Simulation summary

We ran HSE06+D3(BJ) on NiTe (R-3m) (+1% uniaxial strain along [1-100]) and found that its DOS within ~0.2 eV of E$_{F}$ is 0.471 states/eV per atom, its mean carrier speed at the Fermi energy is 7.251 10⁵ m/s, its strain energy is 0.069 meV atom⁻¹ and its uniaxial stress (tension positive) is 0.262 GPa. When LaNi$_{2}$P$_{2}$ (I4/mmm, no. 139) is calculated with PBEsol, the DOS within ~0.2 eV of E$_{F}$ is 0.369 states/eV per atom, the isotropically averaged Drude plasma energy is 4.037 eV, the ħω_p,ab is 3.853 eV, the c-axis unscreened plasma energy is 4.384 eV, the orientation-averaged ρλ product is 15.05 10⁻¹⁶ Ω m² and the basal-plane resistivity scaling figure of merit (ρ$_{0λ}$) is 16.65 10⁻¹⁶ Ω m². We ran r2SCAN-L on Mo$_{5}$Al (Cmmm, no. 65) (on the lattice of Nb5Al) and found that its DOS within ~0.2 eV of E$_{F}$ is 1.028 states/eV per atom. We ran optB88-vdW on Sc$_{2}$Zr$_{2}$FeRuCo$_{2}$ (I4mm, no. 107) (+2.4% biaxial strain in the (001) plane) and found that its DOS within ~0.2 eV of E$_{F}$ is 0.432 states/eV per atom, its strain energy is 17.21 meV atom⁻¹ and its average in-plane normal stress (+ tensile, − compressive) is 7.101 GPa. When Pt$_{3}$Ru$_{3}$GeSi$_{2}$ (P$\bar{6}$2m, no. 189) is calculated with r2SCAN+SOC, the DOS within ~0.2 eV of E$_{F}$ is 0.758 states/eV per atom. We ran HSE06 on Ti$_{4}$AlSn (C2/m, no. 12) and found that its DOS within ~0.2 eV of E$_{F}$ is 0.402 states/eV per atom. When HfTaGaC (P-3m1) (-1% biaxial strain in the (11-20) plane) is calculated with rev-vdW-DF2, the DOS within ~0.2 eV of E$_{F}$ is 0.288 states/eV per atom. We ran MS-PBEl on YCoAl$_{2}$ (Cmcm, no. 63) and found that its DOS within ~0.2 eV of E$_{F}$ is 0.760 states/eV per atom. When LaPdSiN (P4/nmm, no. 129) is calculated with r2SCAN, the DOS within ~0.2 eV of E$_{F}$ is 0.390 states/eV per atom. We ran r2SCAN on InBi (P4/nmm, no. 129) (+2.4% biaxial strain in the (001) plane, other dimensions held) (remark: doubtful: it relaxed to a cell whose proportions differ from the given one's by over 8%) and found that its DOS within ~0.2 eV of E$_{F}$ is 0.303 states/eV per atom, its mean carrier speed at the Fermi energy is 5.834 10⁵ m/s, its strain energy is 9.222 meV atom⁻¹ and its average in-plane normal stress (+ tensile, − compressive) is 1.794 GPa. When unstrained Mn2AlB2 (Cmmm) is measured, the ordered moment is 0.71 μB (for Mn, at 1.6 K, by neutron diffraction). We ran PBEsol on Mn$_{2}$AlB$_{2}$ MAB phase (+3% biaxial strain in the (001) plane, other dimensions held) and found that its DOS within ~0.2 eV of E$_{F}$ is 0.569 states/eV per atom, its spin polarisation near the Fermi level is 20.59 %, its largest local spin magnetic moment μ$_{spin}$ is 0.521 μB, its strain energy is 27.01 meV atom⁻¹ and its average in-plane normal stress (+ tensile, − compressive) is 15.02 GPa. We ran optB88-vdW on 3R-TaS$_{2}$ (+1% biaxial strain in the (0001) plane) and found that its DOS within ~0.2 eV of E$_{F}$ is 0.842 states/eV per atom, its mean carrier speed at the Fermi energy is 2.391 10⁵ m/s, its strain energy is 2.901 meV atom⁻¹ and its average in-plane normal stress (+ tensile, − compressive) is 2.493 GPa. We ran rSCAN on Pt2SSe3 (Cm) and found that its DOS within ~0.2 eV of E$_{F}$ is 0.064 states/eV per atom. We ran PBEsol+SOC on Ti$_{3}$Mo$_{2}$Pt (P4/mmm, no. 123) and found that its DOS within ~0.2 eV of E$_{F}$ is 1.013 states/eV per atom. We ran HSE06 on In$_{3}$AlN$_{2}$As$_{2}$ (R3m, no. 160) and found that its DOS within ~0.2 eV of E$_{F}$ is 0.078 states/eV per atom. When RuCu2 (P-3m1) is calculated with HSE06, the DOS within ~0.2 eV of E$_{F}$ is 0.501 states/eV per atom and the mean carrier speed at the Fermi energy is 6.280 10⁵ m/s. We ran r2SCAN on NiTi (P2$_{1}$/m, no. 11) (+1% uniaxial strain along [100]) and found that its DOS within ~0.2 eV of E$_{F}$ is 0.526 states/eV per atom, its mean carrier speed at the Fermi energy is 2.706 10⁵ m/s, its strain energy is 0.671 meV atom⁻¹ and its uniaxial stress (tension positive) is 1.248 GPa. In the lab, unstrained Nb (Im-3m) shows a plasma energy of 7.91 eV (from infrared Drude fit, optical), a plasma energy of 7.21 eV (from infrared Drude fit, optical) and a product of resistivity and mean free path of 3.7 10⁻¹⁶ Ω m² (the empirical constant of Goodman and Kuhn). When Nb (+0.75% uniaxial strain along [001]) is calculated with PBEsol, the DOS within ~0.2 eV of E$_{F}$ is 1.514 states/eV per atom, the mean carrier speed at the Fermi energy is 5.653 10⁵ m/s, the isotropically averaged Drude plasma energy is 9.402 eV, the ħω_p,ab is 9.428 eV, the c-axis unscreened plasma energy is 9.350 eV and the orientation-averaged ρλ product is 3.837 10⁻¹⁶ Ω m². We ran LAK on TiNb2CN2 (I4/mmm) and found that its DOS within ~0.2 eV of E$_{F}$ is 0.329 states/eV per atom. When TiWAl (Fmm2, no. 42) is calculated with vdW-DF, the DOS within ~0.2 eV of E$_{F}$ is 0.833 states/eV per atom. When Cu$_{2}$Sn (P4/nmm, no. 129) is calculated with HSE06, the DOS within ~0.2 eV of E$_{F}$ is 0.255 states/eV per atom. We ran WC on PtNiGeSi (Pmn2$_{1}$, no. 31) and found that its DOS within ~0.2 eV of E$_{F}$ is 0.300 states/eV per atom. When RhPt$_{2}$Cu (Pmmm, no. 47) (on the lattice of CoPt2Cu) is calculated with r2SCAN, the DOS within ~0.2 eV of E$_{F}$ is 1.201 states/eV per atom and the mean carrier speed at the Fermi energy is 2.913 10⁵ m/s. We ran HSE12s on HfIr$_{2}$Ga (I4/mmm, no. 139) and found that its DOS within ~0.2 eV of E$_{F}$ is 0.174 states/eV per atom and its mean carrier speed at the Fermi energy is 10.81 10⁵ m/s.